Calculated properties

We ran HSE06 on a neutral missing gadolinium atom (site 1 of 4) in Gd2Ge2O7 (gadolinium pyrogermanate) [P1] (44 atoms per supercell) and found that its theoretical maximum gap around the Fermi energy is 2.720 eV, its theoretical gap between the highest occupied and lowest unoccupied levels is 0.244 eV, its total magnetization of the cell is 48 μB and its largest local spin magnetic moment μ_spin is 6.942 μB.
We ran HSE06 on AlYGeO5 [Pbam] and found that its theoretical maximum gap around the Fermi energy is 5.946 eV and its theoretical gap between the highest occupied and lowest unoccupied levels is 5.946 eV.
We ran HSE06 on lutetium substituting for scandium in hexagonal delafossite CuScO2 (5.56% Lu-doped) and found that its theoretical maximum gap around the Fermi energy is 3.706 eV and its theoretical gap between the highest occupied and lowest unoccupied levels is 3.706 eV. Experiment gives undoped CuScO2 (phase not stated) a band gap of 3.5 eV.
We ran HSE06 on a neutral gallium-on-aluminum antisite in AlGa3NP3 [P3m1] (32 atoms per supercell) and found that its theoretical maximum gap around the Fermi energy is 0.255 eV and its theoretical gap between the highest occupied and lowest unoccupied levels is 0.255 eV.
We ran r²SCAN+D3(BJ) on aluminum substituting for selenium (site 2 of 2) in gamma-gallium selenide [R3m] (1 out of 14) and found that its theoretical maximum gap around the Fermi energy is 0.803 eV and its theoretical gap between the highest occupied and lowest unoccupied levels is 0.000 eV. Measurements on undoped GaSe (R3m) find a band gap of 2.0 eV.
When fluorine substituting for oxygen in FeLiC2O6 [R-3] (1 out of 24) is calculated with r2SCAN (remark: not the ground state), the theoretical maximum gap around the Fermi energy is 1.279 eV and the theoretical gap between the highest occupied and lowest unoccupied levels is 0.120 eV.
When gold substituting for lead in galena (lead(II) sulfide) (1 out of 16) is calculated with rVV10, the theoretical maximum gap around the Fermi energy is 0.432 eV and the theoretical gap between the highest occupied and lowest unoccupied levels is 0.000 eV. As measured, undoped PbS (Fm-3m) has a band gap of 0.41 eV (bulk).
We ran HSE06 on CdZn2S2Te [Imm2] and found that its theoretical maximum gap around the Fermi energy is 1.541 eV and its theoretical gap between the highest occupied and lowest unoccupied levels is 1.541 eV.
We ran HSE06 on a neutral missing indium atom (site 3 of 4) in In4S3Se3 [Cm] (30 atoms per supercell) and found that its theoretical maximum gap around the Fermi energy is 1.310 eV, its theoretical gap between the highest occupied and lowest unoccupied levels is 1.310 eV, its total magnetization of the cell is 1 μB and its largest local spin magnetic moment μ_spin is 0.385 μB.
When Sn substituting for Te (site 1 of 5) in In2Te5(I) [Cc] (5% Sn) is calculated with HSE06+D3(BJ), the theoretical maximum gap around the Fermi energy is 0.852 eV and the theoretical gap between the highest occupied and lowest unoccupied levels is 0.852 eV.
When a neutral S vacancy (site 1 of 6) in MgCd2S3 [Cm] (36-atom cell) is calculated with DD-RSH-CAM, the theoretical maximum gap around the Fermi energy is 3.231 eV and the theoretical gap between the highest occupied and lowest unoccupied levels is 3.231 eV.
When the tin silicide SnSi2 [P2/m] is calculated with HSE06, the theoretical maximum gap around the Fermi energy is 0.484 eV and the theoretical gap between the highest occupied and lowest unoccupied levels is 0.484 eV.